rock-salt NpS, (001) biaxial strain, ε = +1.6% by HSE12s → calculated band gap 0.00 eV
AuPt2 in Fd-3m by DFT (r2SCAN) → calculated band gap 0.00 eV
C4H4GaI3N2 in P-1, +1.6% biaxial strain in the (001) plane by GLLB-SC → calculated band gap 3.79 eV
H2TeNF5 in P21 by M05 → calculated band gap 5.49 eV
LiNbRhGa in F-43m by hybrid DFT (HSE06) → calculated band gap 0.97 eV
AlCuNiHf in P-3m1 by PBEsol+DMFT → calculated band gap 0.00 eV
AgSbH6 in P4/mmm, P4/mmm atomic arrangement with 67% mixed pairs by hybrid DFT (HSE06) → calculated band gap 0.00 eV
MnGdSi in P4/nmm, (100) biaxial strain, ε = -1% by DFT (PBEsol) → calculated band gap 0.00 eV
InCuTe2 in Pmn21, (001) biaxial strain, ε = +1.5% by DFT-LDA → calculated band gap 0.00 eV [experimental value: unstrained InCuTe2 (chalcopyrite, I-42d): band gap = 0.95 eV (298 K)]
TlFeO3 in R-3 by hybrid DFT (HSE06) → calculated band gap 0.00 eV
SnTi2Ca2O8 in C2/m, uniaxially strained by +3% along [001] by DFT-LDA → calculated band gap 3.01 eV
1T-TiSe2 in P-3m1, +0.75% uniaxial strain along [11-20] by HSE06+D3(BJ) → calculated band gap 0.00 eV [experimental value: unstrained TiSe2 (1T, normal (undistorted) phase, P-3m1): band gap = 0.08 eV (single crystal, ARPES)]
double perovskite Ba2ScNbO6 in Fm-3m by DFT (PBEsol) → calculated band gap 2.75 eV
BiPdRh in P4/nmm by hybrid DFT (HSE06) → calculated band gap 0.00 eV
MoTi3HfS10 in P3m1, lattice parameters set to HfTi3MoSe10 values by rev-vdW-DF2 → calculated band gap 0.00 eV
CoPd2 in Cmcm by HSE03 → calculated band gap 0.00 eV